Within r²SCAN, the nickel gold arsenide Ni3AuAs8 (space group R-3, rhombohedral) is found to have an atomic volume of 17 A^3/atom.
Within r2SCAN+rVV10, K2VSeS2 (space group P-1, triclinic) is found to have an atomic volume of 28 A^3/atom.
the cesium bismuth bromide Cs2BiBr5 (space group Pnma, orthorhombic) was studied in r2SCAN+rVV10, where its atomic volume equals 37 A^3/atom.
Within r2SCAN+rVV10, the rubidium gadolinium magnesium selenide RbGdMgSe3 (space group Cmcm, orthorhombic) is found to have an atomic volume of 30 A^3/atom.
CrIr5P (space group P4/mmm) was studied in r²SCAN, where its atomic volume equals 14 A^3/atom.
Nb12ZnAl3 (space group Pmmm) was studied in r²SCAN, where its atomic volume equals 17 A^3/atom.
BaCaSi2 (space group Pmc21) was studied in r²SCAN, where its atomic volume equals 28 A^3/atom.
Within r²SCAN, Mg8Cu2Al4Si7 (space group Pm) is found to have an atomic volume of 18 A^3/atom.
the Co-Ni-Ga compound Co5NiGa6 (space group Cmmm, orthorhombic) was studied in r²SCAN, where its atomic volume equals 12 A^3/atom.
Within r²SCAN, the Zr-Co-Pd compound ZrCo2Pd (space group P4/mmm, tetragonal) is found to have an atomic volume of 14 A^3/atom.
Within r²SCAN, Fe3Ge2 (space group R-3m) is found to have an atomic volume of 14 A^3/atom.
Within r2SCAN+rVV10, the cesium potassium protactinium bromide CsKPaBr6 (space group P-31c, trigonal) is found to have an atomic volume of 43 A^3/atom.
CsPO3 (space group P21/c) was studied in r²SCAN, where its atomic volume equals 19 A^3/atom.
the Au-Ga compound AuGa2 (space group Fm-3m, cubic) was studied in r²SCAN, where its atomic volume equals 19 A^3/atom. In the lab, it shows a volume of 18.57 Å³/atom (diffraction).
the cesium bismuth oxide Cs3BiO3 (space group P2_13, cubic) was studied in r2SCAN+rVV10, where its atomic volume equals 27 A^3/atom.
Within r2SCAN+rVV10, the La-Co compound La2Co (space group C2/m, monoclinic) is found to have an atomic volume of 28 A^3/atom.
the Ba-Cu-Au compound Ba6CuAu3 (space group P2_1/m, monoclinic) was studied in r²SCAN, where its atomic volume equals 42 A^3/atom.
PbGe2O6 (space group P-31m) was studied in r²SCAN, where its atomic volume equals 11 A^3/atom.
the La-Rh compound La7Rh5 (space group C2/m, monoclinic) was studied in r²SCAN, where its atomic volume equals 28 A^3/atom.
C18H6Br2Cl6N (space group P-1, triclinic) was studied in r2SCAN+rVV10, where its atomic volume equals 15 A^3/atom.
the Ti-Fe-Ni-Bi compound Ti2FeNiBi2 (space group I-42d, tetragonal) was studied in r²SCAN, where its atomic volume equals 18 A^3/atom.
C13H6F4I2N2S (space group P-1, triclinic) was studied in r2SCAN+rVV10, where its atomic volume equals 14 A^3/atom.
Within r²SCAN, Pd9Au2Sn (space group P4/mmm) is found to have an atomic volume of 16 A^3/atom.
Within r²SCAN, the manganese zinc nitride Mn2ZnN (space group C2/m, monoclinic) is found to have an atomic volume of 12 A^3/atom.
the sodium iron chloride Na6FeCl8 (space group Fm-3m, cubic) was studied in r2SCAN+U, where its atomic volume equals 23 A^3/atom.
the Ba-Pd-In compound Ba2Pd2In (space group Cmmm, orthorhombic) was studied in r²SCAN, where its atomic volume equals 30 A^3/atom.
Within r²SCAN, the magnesium palladium telluride Mg2Pd8Te (space group Immm, orthorhombic) is found to have an atomic volume of 16 A^3/atom.
Within r2SCAN+rVV10, Cu2MgSbSe4 (space group I-42m) is found to have an atomic volume of 24 A^3/atom.
the sodium samarium actinium telluride Na2SmAcTe4 (space group P2/m, monoclinic) was studied in r2SCAN+rVV10, where its atomic volume equals 34 A^3/atom.
Within r2SCAN+U, SrCu(TeO3)2 (space group C2/c, monoclinic) is found to have an atomic volume of 17 A^3/atom. Measurements on SrCu(TeO3)2 (P4132) find a volume of 16.17 Å³/atom (diffraction).
Within r²SCAN, the La-Au-Ga compound La4AuGa12 (space group Im-3m, cubic) is found to have an atomic volume of 21 A^3/atom.
the copper germanide Cu5Ge (space group Cmmm, orthorhombic) was studied in r²SCAN, where its atomic volume equals 12 A^3/atom.